PBE predicts that CaF2 (No. 123) has an atomic volume of 14.2 Å^3/atom. Experiment gives CaF2 (Fm-3m) a volume of 13.59 Å³/atom (diffraction).

PET-OMAD-S (machine-learned potential) predicts that Cd3SeTe2 (P-3m1) has an atomic volume of 25.4 Å^3/atom.

CHGNet 0.3.0+D3(BJ) (machine-learned potential) predicts that ordered In0.75Ga0.25Te (No. 156) (ε_biax = +2% in the (0001) plane) has an atomic volume of 34.2 Å^3/atom.

PBEsol gives ordered Sc0.75Al0.25N (No. 166) (-1.6% [0001] uniaxial strain) an atomic volume of 10.4 Å^3/atom.

MACE-MPA-0 (machine-learned potential) gives CoNi2Ge6 (No. 139) (ε_biax = +1% in the (001) plane) an atomic volume of 15.9 Å^3/atom.

PBE predicts that L21 MnCu2In has an atomic volume of 14.9 Å^3/atom. Measurements on MnCu2In (Fm-3m) find a volume of 14.80 Å³/atom (diffraction).

PBE predicts that ordered TiVSi1.5Ge0.5 (No. 6) (+1.2% [100] uniaxial strain) has an atomic volume of 14.5 Å^3/atom.

LDA predicts that ordered Ge0.5Sn0.5S2 (No. 82) (remark: doubtful: it relaxed to a cell whose proportions differ from the given one's by over 8%) has an atomic volume of 23.6 Å^3/atom.

MACE-MPA-0 (machine-learned potential) gives LaY2ScO6 (No. 156) an atomic volume of 13.9 Å^3/atom.

PET-OMAD-S (machine-learned potential) gives NiWMo2 (No. 35) (-1.6% [100] uniaxial strain) an atomic volume of 14.2 Å^3/atom.

PBEsol predicts that AuTlTe2 (No. 119) has an atomic volume of 28.6 Å^3/atom.

SevenNet-0 (machine-learned potential) gives SrSnTi2O6 (Fm-3m) an atomic volume of 12.3 Å^3/atom.

PBEsol gives Na3Sb (Pmm2) an atomic volume of 27.7 Å^3/atom. As measured, Na3Sb (P63/mmc) has a volume of 29.48 Å³/atom (diffraction).

MACE-MPA-0 (machine-learned potential) predicts that MnZnSe2 (No. 156) (ε_biax = -2.4% in the (11-20) plane) has an atomic volume of 24.4 Å^3/atom.

PET-OMat-S (machine-learned potential) predicts that Ag2PdSn (No. 156) (at 8 GPa) has an atomic volume of 17.7 Å^3/atom.

PBE gives ordered TiGe0.25Si1.75 (No. 5) (+2.4% [001] uniaxial strain) an atomic volume of 14.6 Å^3/atom.